{"formula": "CaAl2Bi2", "sg": "R-3m, #166", "xc": "r²SCAN", "volume [Å³/atom]": 30}
{"formula": "YScO2H2", "sg": "P-4m2, #115", "xc": "LDA", "volume [Å³/atom]": 11}
{"formula": "FeB-type MnB", "sg": "Pnma", "case": "+2% biaxial strain in the (100) plane", "xc": "PET-OMat-S (machine-learned potential)", "volume [Å³/atom]": 9, "measured": "unstrained MnB (Pnma): volume = 8.58 Å³/atom (diffraction)"}
{"formula": "Ta4Nb3", "sg": "P6/mmm, #191", "case": "-1.2% biaxial strain in the (0001) plane", "xc": "r²SCAN", "volume [Å³/atom]": 18}
{"formula": "Li2Be2PSb", "sg": "P4mm, #99", "xc": "r²SCAN", "volume [Å³/atom]": 16}
{"formula": "AgZn2AlS4", "sg": "I-42m", "xc": "PET-MAD-S 1.6+D3(BJ) (machine-learned potential)", "volume [Å³/atom]": 20}
{"formula": "Cd2AsI", "sg": "I-42d", "xc": "PET-OMAD-S (machine-learned potential)", "volume [Å³/atom]": 33}
{"formula": "1T-hafnium diselenide", "sg": "P-3m1, #164", "case": "at 1 GPa", "xc": "r²SCAN+rVV10", "volume [Å³/atom]": 24}
{"formula": "SrAgO2", "sg": "C2/m", "case": "+2.4% uniaxial strain along [001]", "xc": "r²SCAN", "volume [Å³/atom]": 16}
{"formula": "ordered Al0.5Ga0.5N", "sg": "R3m, #160", "xc": "GGA-PBEsol", "volume [Å³/atom]": 11}
{"formula": "alpha-lithium oxide", "case": "+3% uniaxial strain along [111]", "xc": "PET-OMat-S (machine-learned potential)", "volume [Å³/atom]": 8, "measured": "unstrained Li2O (Fm-3m): volume = 8.18 Å³/atom (diffraction)"}
{"formula": "InGa6P7", "sg": "R3m, #160", "case": "at 6 GPa", "xc": "GGA-PBEsol", "volume [Å³/atom]": 20}